According to MACE-MPA-0 (machine-learned potential), MnSiAl2 (space group I4/mmm) has a C44 of 77.91 GPa, a Poisson's ratio from the Hill-averaged bulk and shear moduli of 0.232, a polycrystalline longitudinal sound velocity of 6.840 km s⁻¹, a transverse acoustic velocity vT in polycrystalline form of 4.041 km s⁻¹ and a Debye temperature ΘD from the average sound velocity of 566.9 K.

At the AM05 level, Pd₂TeSe₆ (space group No. 162) shows a calculated band gap of 0.00 eV.

At the GFN1-xTB (tight binding) level, Pb₃CdTe₄ (space group No. 166) shows a C44 of 45.88 GPa, a Poisson's ratio from the Hill-averaged bulk and shear moduli of 0.340, a polycrystalline longitudinal sound velocity of 3.622 km s⁻¹, a transverse acoustic velocity vT in polycrystalline form of 1.785 km s⁻¹ and a Debye temperature ΘD from the average sound velocity of 192.5 K.

According to DFT (r2SCAN), blue gold (AuIn₂) (uniaxial [111] strain of -1.5%) has an average volume per atom of 23.6 Å³ per atom. As measured, unstrained AuIn2 (Fm-3m) has a volume of 22.91 Å³/atom (diffraction).

According to DFT-PBEsol, RuNi₃Ge₂Si₂ (space group No. 38) (uniaxial [010] strain of -2%) has an average DOS within approximately ±0.2 eV of the Fermi level of 0.224 states/eV per atom, an E(ε) − E(0) of 0.844 meV per atom and an axial stress under uniaxial loading (tensile positive) of -0.847 GPa.

According to r2SCAN+D3(BJ)-ATM+SOC, CH₄N₂Se (space group No. 26) (cell parameters taken from CH₄N₂S) (remark: doubtful: a control may not isolate what it is meant to, or may not be quite as described) has an effective mass of electrons of 1.37 m₀.

At the DFT (r2SCAN) level, body-centered cubic Ag₃PO₄ (uniaxial [001] strain of +0.8%) shows a median of the energy distribution of optical transitions of 8.277 eV, an E(ε) − E(0) of 0.136 meV per atom and an axial stress under uniaxial loading (tensile positive) of 0.470 GPa.

At the SevenNet-0 (machine-learned potential) level, Fe₂MnPdNi₄ (space group No. 123) shows a lowest zone-center optical phonon frequency (negative if imaginary) of 94.43 1/cm.

According to DFT-PBEsol, La₃Al₁₅Ti₅O₃₇ (space group No. 9) has an average volume per atom of 10.4 Å³ per atom. When it is measured, the volume is 9.93 Å³/atom (293 K, diffraction).

At the HSE06+D3(BJ) level, C10H4Br2N4S4 (space group P21/c) (at 4 GPa) shows a calculated minimum vertical band gap of 1.915 eV and a hole effective mass mh* harmonically averaged over directions of 1.013 m₀.

According to MACE-MPA-0 (machine-learned potential), Sc3O4Br (space group P4/mmm) has a lowest zone-center optical phonon frequency (negative if imaginary) of -53.44 1/cm.

At the hybrid DFT (HSE06) level, Ca₃Ga₃Si₂SbO₁₄ (space group No. 150) (remark: doubtful) shows a hole effective mass mh* harmonically averaged over directions of 4.139 m₀.

At the PET-OMat-S (machine-learned potential) level, Sr₂MgGeN (space group No. 11) shows an average volume per atom of 24.5 Å³ per atom.

At the DFT-PBEsol level, InRuNi2C (space group P4/mmm) shows an average volume per atom of 11.9 Å³ per atom.

At the DFT (r2SCAN) level, InSb (space group C2/m) shows an average DOS within approximately ±0.2 eV of the Fermi level of 0.500 states/eV per atom and a ⟨vF⟩ of 11.92 10⁵ m/s.

According to DFT (r2SCAN), Pb2SSe (space group Pmn21) has a length of lattice vector a of 4.295 Å, a b of 12.18 Å, a lattice parameter c of 4.318 Å, a mass per unit volume of 7.730 g/cc, an average nearest-neighbour interatomic distance of 2.971 Å and a smallest separation between any lead atom and another atom of 2.929 Å.

According to TASK, TlErS₂ (space group No. 194) has a highest spin moment of any atom of 2.858 Bohr magnetons.

According to r2SCAN+D3(BJ), Ga₃Se₂S (space group No. 156) (under biaxial strain of -1.5% in the (0001) plane) has an effective mass of electrons of 0.54 m₀.

At the HSE06+D3(BJ) level, C₄H₅N₃O₂ (space group No. 1) (3 GPa) shows a calculated band gap of 3.23 eV.

At the DFT (r2SCAN) level, Zn₅In₂S₈ (space group No. 119) (uniaxial [110] strain of +1.6%) shows an effective mass of electrons of 0.20 m₀.

According to optPBE-vdW, SeTe (space group No. 12) (under biaxial strain of +2% in the (001) plane) has a calculated band gap of 0.00 eV. Experimentally, unstrained Se0.5Te0.5 (alloy, P3121) has an optical gap of 0.75 eV (approximate, nominal composition, optical absorption).

According to hybrid DFT (HSE06), NaAlSe₂ (space group No. 122) (cell parameters taken from AgAlSe₂) has an effective mass of electrons of 0.25 m₀.

At the DFT-PBEsol level, Hf₃GeO₈ (space group No. 121) (cell parameters taken from Hf₃SiO₈) shows a Voigt–Reuss–Hill shear modulus of 69.58 GPa, a Young's modulus (Voigt–Reuss–Hill average) of 190.8 GPa, a C11 of 435.9 GPa, a C12 of 218.3 GPa and a C13 of 138.8 GPa.

According to DFT (r2SCAN), La₆Co₂Pd (space group No. 162) (ordered, space group P3̄1m, 33% unlike pairs) has a mass per unit volume of 5.981 g/cc, an average nearest-neighbour interatomic distance of 2.779 Å, a length of lattice vector a of 7.104 Å and a lattice parameter c of 13.44 Å.

According to MVS, InGa₄AlN₆ (space group No. 143) (uniaxial [0001] strain of -1.5%) has a median of the energy distribution of optical transitions of 8.396 eV.

At the DFT (LDA) level, Fe2ZnSi (space group P4/mmm) (+4.5% uniaxial strain along [001], other dimensions held) shows a net magnetization of 0.35 μB per atom.

According to rMS-RPBEl, Ti5Co6Cu (space group Immm) (+3% uniaxial strain along [001]) has an average DOS within approximately ±0.4 eV of the Fermi level of 0.934 states/eV per atom.

At the DFT (r2SCAN) level, Hf₂ZrSiS₈ (space group No. 111) shows an average volume per atom of 19.4 Å³ per atom.

According to MS1, BaSrZrS₄ (space group No. 11) (remark: doubtful: it includes the strain energy of another functional's geometry) has a formation enthalpy of -2.00 eV atom⁻¹.

According to WC, HfMnCoPt (space group No. 47) has a net magnetization of 0.94 μB per atom.

At the HSE06+D3 level, Sc4Se3Te3 (space group R-3m) (+1.5% biaxial strain in the (0001) plane, other dimensions held) shows a calculated minimum vertical band gap of 2.061 eV, an E(ε) − E(0) of 3.792 meV per atom and a direction-averaged in-plane stress σip (positive for tension) of 1.522 GPa.

According to DFT (r2SCAN), SrWAs₃ (space group No. 12) has an average DOS within approximately ±0.2 eV of the Fermi level of 0.369 states/eV per atom.